monoclinic YCuS2 in C2/m, no. 12 (on the lattice of YCuSe2) was studied in HSE06, where its calculated band-gap energy equals 2.81 eV.

Within HSE06, trigonal HfPt2Se5Te in P3m1, no. 156 (remark: doubtful: it includes the strain energy of another functional's geometry) is found to have a heat of formation of -0.70 eV atom⁻¹.

Within WC, cubic TaNbW2 in Fm-3m, no. 225 is found to have a bulk modulus K of 255 GPa.

Within SevenNet-0 (machine-learned potential), hexagonal CaCo3CuB in P6/mmm, no. 191 is found to have a heat of formation of -0.17 eV atom⁻¹.

trigonal MoSn3Se8 in P3m1, no. 156 was studied in rev-vdW-DF2 (remark: doubtful), where its average DOS within approximately ±0.4 eV of the Fermi level equals 0.346 states/eV per atom.

hexagonal Ti4GaSn in P-6m2, no. 187 was studied in sX-LDA, where its average DOS within approximately ±0.2 eV of the Fermi level equals 0.591 states/eV per atom.

1T-PdSe2 (+2.4% uniaxial strain along [0001]) was studied in revTPSS, where its volume per atom equals 20.1 Å³/atom. Measurements on unstrained PdSe2 (Pbca) find a volume of 21.20 Å³/atom (diffraction).

Mg7S5SeTe in R3m was studied in PBEsol, where its average electron effective mass equals 0.24 mₑ.

Within SCAN, tetragonal NiAuSn4 in P4/mmm, no. 123 (on the lattice of NiAuIn4) is found to have an average DOS within approximately ±0.2 eV of the Fermi level of 0.358 states/eV per atom.

Within PBEsol, monoclinic Y4Hf3Zr3O18 in Cm, no. 8 (at 2.5 GPa) is found to have a volume per atom of 13.7 Å³/atom.

Within PBEsol, monoclinic MnAu3Cu in C2/c, no. 15 is found to have an average DOS within approximately ±0.2 eV of the Fermi level of 0.408 states/eV per atom, a spin polarization around the Fermi energy of -24.36 % and a maximum atom-resolved spin moment of 3.892 Bohr magnetons.

orthorhombic Co2Pt6Ni in Fmmm, no. 69 was studied in N12, where its net magnetization equals 0.73 μ_B/atom.

Within HSE06, trigonal MoTi2SSe5 in P3m1, no. 156 is found to have an average DOS within approximately ±0.2 eV of the Fermi level of 0.179 states/eV per atom.

Within rVV10, tetragonal CTe2 in P42/mnm, no. 136 (at 0.5 GPa) is found to have a calculated direct band gap of 1.187 eV.

orthorhombic ZrCrRh2 in Pmmm, no. 47 was studied in HLE17, where its average DOS within approximately ±0.4 eV of the Fermi level equals 0.619 states/eV per atom and its maximum atom-resolved spin moment equals 3.989 Bohr magnetons.

trigonal Ir2Co7Ni in P3m1, no. 156 (at 20 GPa) was studied in r²SCAN, where its average DOS within approximately ±0.2 eV of the Fermi level equals 0.754 states/eV per atom, its spin polarization around the Fermi energy equals -34.13 % and its maximum atom-resolved spin moment equals 1.932 Bohr magnetons.